Task: estimate the r²SCAN+D4 result for tetragonal Ca4ClSbTe2 (I4/mmm, tetragonal) (remark: doubtful: it includes the strain energy of another functional's geometry).
Answer: heat of formation -1.84 eV/atom

Q: What does PET-OMat-S+D3(BJ) (machine-learned potential) give for trigonal SSe7Sn3Ti (P3m1, trigonal)?
A: The V/N is 24.1 Å^3/atom.

Task: estimate the rVV10 result for monoclinic PtSe3TaTe (Cm, monoclinic).
Answer: isotropic shear modulus μ (Hill approximation) 18.75 GPa, Young's modulus (Voigt–Reuss–Hill average) 48.57 GPa and Poisson's ratio (Voigt–Reuss–Hill average) 0.295

As measured, SrTiO3 (I4/mcm) has a volume of 11.84 Å³/atom (diffraction).
Q: What does r2SCAN give for tetragonal SrTiO3 (I4/mcm)?
A: The V/N is 11.9 Å^3/atom.

Task: estimate the r2SCAN result for rhombohedral CsPbSb (R3m, rhombohedral).
Answer: V/N 43.7 Å^3/atom

Q: What does r2SCAN give for trigonal O6Os2Sr (P-31m, trigonal)?
A: The lattice constant a is 5.305 angstrom, the lattice constant c is 5.129 angstrom, the crystal density is 7.494 g/cm3, the mean nearest-neighbour distance is 2.012 angstrom, the shortest bond length from Os to its first coordination sphere is 1.946 angstrom and the longest Os bond length in the first coordination shell is 1.946 angstrom.

Task: estimate the TASK result for cubic AsNa3Se4 (I-43m, cubic) (in the Na3PSe4 lattice).
Answer: theoretical Eg^dir 1.500 eV

Task: estimate the PBEsol result for monoclinic CGeV2 (C2/m, monoclinic) (remark: without LO-TO splitting).
Answer: ω_max(Γ) 739 cm⁻¹

Q: What does r2SCAN give for rhombohedral C2Nb2Zr (R-3m, rhombohedral)?
A: The V/N is 13.7 Å^3/atom.

Task: estimate the DD-RSH-CAM result for TiZrSnS6 (Cm) (+1.6% biaxial strain in the (001) plane, other dimensions held).
Answer: theoretical Eg^dir 1.879 eV

Task: estimate the rVV10+SOC result for ZrV2S4Se2 (P-3m1) (-2.25% biaxial strain in the (0001) plane, other dimensions held).
Answer: magnetic moment 0.22 Bohr magnetons per atom

Task: estimate the N12 result for chalcopyrite GeN2Zn ((001)-plane biaxial strain: +0.5%).
Answer: elastic strain energy 0.369 meV/atom and average in-plane stress (tensile positive) 1.154 GPa

Q: What does r2SCAN give for Y5Zn (P4/mmm)?
A: The DOS near EF (about ±0.2 eV) is 1.327 states/eV per atom, the orientationally averaged unscreened plasma frequency is 2.793 eV, the unscreened plasma energy in the basal plane is 3.054 eV, the c-axis unscreened plasma energy is 2.178 eV, the bulk resistivity × MFP, directional mean is 18.03 10⁻¹⁶ Ω m² and the basal-plane ρλ is 16.07 10⁻¹⁶ Ω m².

Q: What does LDA+SOC give for rhombohedral AuRhS2 (R-3m, rhombohedral)?
A: The theoretical Eg^dir is 1.069 eV.

Task: estimate the r2SCAN result for orthorhombic Al5GaSb6 (C222, orthorhombic).
Answer: V/N 29.4 Å^3/atom

Q: What does r2SCAN give for rhombohedral Cd4SSe2Te (R3m, rhombohedral)?
A: The heat of formation is -0.70 eV/atom.